Simulation summary

Calculations on CsTlTaCl₆ (P3m1) (biaxial ε∥ = -3%, (0001) plane) with DFT (LDA) yield an average DOS within approximately ±0.2 eV of the Fermi level of 0.968 states/eV per atom.
With rev-vdW-DF2, we obtain for Ti₃S₃Se₂Te (P3m1) an a of 3.433 angstrom, a c-axis lattice parameter of 18.74 angstrom, a density of 4.561 g/cc and a mean distance to the closest neighbouring atom of 2.523 angstrom.
With PET-OMat-S (machine-learned potential), we obtain for TiNb₂Al (P4₂/mmc) a single-crystal elastic constant C11 of 118.8 GPa, a single-crystal elastic constant C12 of 153.2 GPa, a single-crystal elastic constant C13 of 106.6 GPa, a single-crystal elastic constant C33 of 185.4 GPa and a single-crystal elastic constant C44 of 27.40 GPa.
With DFT-PBEsol, we obtain for BaSr2ZnSb2O (I4mm) an average DOS within approximately ±0.2 eV of the Fermi level of 0.374 states/eV per atom.
Calculations on C₃H₃BrN₂O₃ (P2₁/m) with HISS yield a theoretical minimum direct band gap of 4.694 eV.
Calculations on KAuSe₂ (P4/mbm) with GW (G0W0 from r2SCAN) yield a theoretical E_gap of 1.98 eV.
With DFT-HSE06, we obtain for Y₂AuIr (Fm3̄m) a theoretical E_gap of 0.00 eV.
With vdW-DF2, we obtain for stishovite (SiO2) (P42/mnm) a formation energy per atom of -2.68 eV atom⁻¹. Experimentally, SiO2 (P42/mnm) has a formation enthalpy of -874.4 kJ/mol (stishovite, 298 K).
Calculations on Fe₅BGe₂ (I4/mcm) with DFT-r2SCAN yield an aggregate shear-wave velocity VS of 2.896 km s⁻¹ and a Debye temperature derived from elastic moduli of 428.1 K.
With HSEsol, we obtain for Ni2Fe2Co2Pd (Cm) (R3m order with 25% unlike pairs) (remark: doubtful: it includes the strain energy of another functional's geometry) an energy per atom referenced to the Pm-ordered phase with 46% unlike pairs of 16.36 meV/atom.
With r2SCAN+D3(BJ), we obtain for VS2 (Pa-3) a theoretical E_gap of 1.13 eV.
With rMS-RPBEl, we obtain for TiWPt2Al4 (Pmm2) (-3% biaxial strain in the (001) plane, other dimensions held) an average DOS within approximately ±0.2 eV of the Fermi level of 0.479 states/eV per atom.
Calculations on Na4TeO5 (I4) (+1% biaxial strain in the (110) plane, other dimensions held) with DFT (LDA) yield a theoretical E_gap of 1.70 eV.
With TM, we obtain for NbNi5 (F-43m) (at 3 GPa) a theoretical E_gap of 0.00 eV.
With HLE17, we obtain for NbMo6 (R-3m) (+2.4% biaxial strain in the (0001) plane, other dimensions held) a theoretical E_gap of 0.00 eV.
Calculations on V7Ir (I4/mmm) with r2SCAN+SOC yield a formation energy per atom of -0.32 eV atom⁻¹.
With DFT-HSE06, we obtain for MgHfPd₂ (Fm3̄m) a single-crystal elastic constant C44 of 53.58 GPa, a ν (Hill average) of 0.357, a longitudinal acoustic velocity (polycrystalline average) of 4.361 km s⁻¹, an aggregate shear-wave velocity VS of 2.059 km s⁻¹ and a Debye temperature derived from elastic moduli of 267.9 K.
With BEEF-vdW, we obtain for Ru₃Co₂Rh₃ (Pmm2) (under an applied pressure of 7.5 GPa) (remark: doubtful) an average volume per atom of 13.0 Å³/atom.
Calculations on Hf₅Pd₃ (P4/mmm) with PET-OMat-S (machine-learned potential) yield a frequency of the lowest Γ-point optical mode (negative values denote imaginary frequencies) of 41.43 cm-1.
Calculations on TbPd₄Au (F4̄3m) with SevenNet-0 (machine-learned potential) (remark: without LO-TO splitting) yield a highest optical phonon frequency at Γ of 275 cm-1.
Calculations on zinc telluride (ZnTe) (R3m) with DFT-HSE06 yield a single-crystal elastic constant C13 of 25.22 GPa, a single-crystal elastic constant C33 of 93.81 GPa, a single-crystal elastic constant C44 of 20.32 GPa, a ν (Hill average) of 0.283, a longitudinal acoustic velocity (polycrystalline average) of 3.790 km s⁻¹ and an aggregate shear-wave velocity VS of 2.083 km s⁻¹. Experiment gives ZnTe (F-43m) a Poisson's ratio of 0.3 (isotropic average of measured elastic constants) and a longitudinal speed of sound of 3.8 km/s (298 K).
Calculations on trippkeite copper(II) metaarsenite with rev-vdW-DF2 yield an average volume per atom of 15.0 Å³/atom. In the lab, it shows a volume of 14.69 Å³/atom (diffraction).
Calculations on MnAu₅Ag₂ (I4/mmm) with vdW-DF-C09 yield an average DOS within approximately ±0.2 eV of the Fermi level of 0.313 states/eV per atom, a spin polarisation near the Fermi level of -12.25 % and a largest local spin magnetic moment μ_spin of 3.998 Bohr magnetons.
Calculations on RbTlZn₂P₂ (P3̄m1) with PET-OMat-S (machine-learned potential) yield an average volume per atom of 25.7 Å³/atom.